| compound | symmetry | case | experiment | method | theoretical band gap [eV] |
|---|---|---|---|---|---|
| trigonal Al3As2Sb | P3m1 | +2% biaxial strain in the (0001) plane | - | RS-DDH | 1.2 |
| orthorhombic MoZn3 | Pmm2 | on the lattice of MoPd3 | - | r2SCAN | 0.0 |
| MgZnIn | P-62m | on the lattice of MgZnAl | - | HSE06 | 0.0 |
| tetragonal NbNiCu | I4mm | - | - | r2SCAN | 0.0 |
| CaAu2 | Imma | on the lattice of CaZn2 | - | HSE06 | 0.0 |
| trigonal B3N2As | P3m1 | at 2 GPa | - | TASK | 0.0 |
| hexagonal NaAcSbH | P-6m2 | +2% uniaxial strain along [0001] | - | HSE06 | 1.4 |
| rhombohedral Sc2GeTe | R3m | - | - | HSEsol | 0.0 |
| tetragonal Nb2Au | P4/nmm | - | - | PBEsol | 0.0 |
| CaCdZn2Te4 | P-4m2 | - | - | PBE0 | 2.6 |
| HfSnS4 | P-3m1 | +1.5% biaxial strain in the (0001) plane, other dimensions held | - | vdW-DF-cx | 0.8 |
| α-TeO2 | P41212 | - | optical gap = 3.69 eV (from a Tauc plot for an indirect gap, at room temperature, by diffuse reflectance, on a powder) | HSE12s+SOC | 4.2 |